DFT results

chalcopyrite silver indium disulfide / DFT (PBEsol) / volume: 23.8 Å³/atom; vs experimental value: volume = 24.16 Å³/atom (diffraction)
orthorhombic Au2 Cu3 Zn3 (Pmmn), (2,2) superlattice / BEEF-vdW / density of electronic states g(E) within roughly 0.4 eV on either side of the Fermi level: 0.296 states/eV per atom
α-tin(II) oxide / HLE17 / computed energy gap: 0.67 eV; vs experimental value: band gap = 0.7 eV
ZrNb2N (P4/nmm) / PET-OMAD-S (machine-learned potential) / ΔEf: -0.94 eV/atom
orthorhombic Ni2 Pd2 Si1 (Cmm2), (2,2) superlattice / DFT (PBEsol) / volume: 13.2 Å³/atom
tetragonal Fe3 Hf4 Ir1 (P4/mmm) / PBEsol+SOC / magnetic moment per atom: 0.10 μ_B/atom
2H-TaS2 (P63/mmc) / HSE06+D3(BJ) / density of electronic states g(E) within roughly 0.4 eV on either side of the Fermi level: 0.526 states/eV per atom
trigonal Ag1 Ba2 Cu1 Sb2 (P-3m1), (2,2) superlattice / DFT (PBEsol) / VRH shear modulus G: 29.24 GPa / E_Hill: 72.84 GPa / Poisson's ratio (Hill): 0.245 / polycrystalline longitudinal sound velocity: 3.648 km/s / transverse elastic wave velocity in the polycrystal: 2.119 km/s / Debye temperature derived from elastic moduli: 227.1 K
orthorhombic Si1 Ti1 Zr1 (Pma2), (2,2) superlattice / PET-MAD-S 1.6 (machine-learned potential) / bulk elastic modulus: 116 GPa
orthorhombic Cu6 In1 Ti1 (Pmm2), (1,1) superlattice / DFT (LDA) / density of electronic states g(E) within roughly 0.4 eV on either side of the Fermi level: 0.525 states/eV per atom
Am2O2BrCl (P21/m), 2 + 2 superlattice / DFT (PBEsol) / average nearest-neighbor distance around Cl (CN = 13): 3.214 Å / average nearest-neighbor distance around Br (CN = 13): 3.258 Å
monoclinic Au2 Mn1 Rh1 S4 (P2), (1,1) superlattice / hybrid DFT (HSE06) (remark: doubtful: the cell isn't fully relaxed) / magnetic moment per atom: 0.50 μ_B/atom
HfLi2Ag2Hg (Cm) / HISS / volume: 18.2 Å³/atom
Ba2SnPbO6 (P4/mmm), 1 + 1 superlattice / DFT (LDA) (remark: doubtful: it includes the strain energy of another functional's geometry) / ΔEf: -2.36 eV/atom
tetragonal Al3 Fe4 Si1 (P4/mmm) / DFT (LDA) / magnetic moment per atom: 0.15 μ_B/atom
orthorhombic Ba1 Ca1 Cu1 Ge3 Zn4 (Pmm2), (1,1) superlattice / PET-OMAD-S (machine-learned potential) / maximum zone-centre phonon frequency ω_max of the modelled cell: 229.9 1/cm